HSE06 hybrid DFT run on rhombohedral Al4C3, +5.4% shear strain between [0001] and [11-20] finished: calculated band gap = 2.02 eV; vs observed: unstrained Al4C3 (R-3m): band gap 2.3 eV (single crystal, optical absorption)
HSEsol run on L12 Co3Pt finished: calculated band gap = 0.00 eV
r2SCAN+D3(BJ)-ATM run on In7PAs6 [R3m, No. 160], +2% uniaxial strain along [11-20] (remark: doubtful: the gap is so narrow that the bands may be crossed or inverted) finished: calculated band gap = 0.09 eV
DD-RSH-CAM+SOC run on ordered Sn0.25Si0.75O2 [Immm, No. 71], on the lattice of SnGe3O8 finished: calculated band gap = 5.54 eV
HSE06 hybrid DFT run on chalcopyrite CuBSe2 [I-42d], -1.5% uniaxial strain along [001] finished: calculated band gap = 2.31 eV
PBEsol+DMFT run on Cu2VTeS3 [Cm], +0.75% biaxial strain in the (001) plane finished: calculated band gap = 0.00 eV
HISS run on WNbC2 [Pmm2, No. 25] finished: calculated band gap = 0.00 eV
HSE06 hybrid DFT run on ordered Sn0.6Ge0.4S2 [P-3m1, No. 164] finished: calculated band gap = 1.50 eV
DFT-LDA run on BeMg3SeTe3 [Cm, No. 8] finished: calculated band gap = 1.93 eV
HSE06 hybrid DFT run on Rb2TlI3 [Immm] finished: calculated band gap = 4.19 eV
r2SCAN0 run on GaAsSSe3 [P1, No. 1] finished: calculated band gap = 2.96 eV
MS2 run on orthorhombic WP2, -2% biaxial strain in the (100) plane finished: calculated band gap = 0.00 eV; vs observed: unstrained WP2 (Cmc21): band gap 0 eV (a metal, no gap)
LC-ωPBE run on Cu2Ga2SO3 [Cm, No. 8] finished: calculated band gap = 6.54 eV
DD-r2SCANH run on MgGeZn2S4 [Pmm2, No. 25] finished: calculated band gap = 2.68 eV
HSE06+D3(BJ) run on AuSBr [P-1] finished: calculated band gap = 0.99 eV
GFN1-xTB (tight binding) run on 3R-MoSe2 [R3m, No. 160] (remark: doubtful: it relaxed to a cell whose proportions differ from the given one's by over 8%) finished: calculated band gap = 1.00 eV; vs observed: MoSe2 (3-layer polytype, R3m): optical gap 1.4 eV (nanostructure, 2 layers, 4 K, photoluminescence)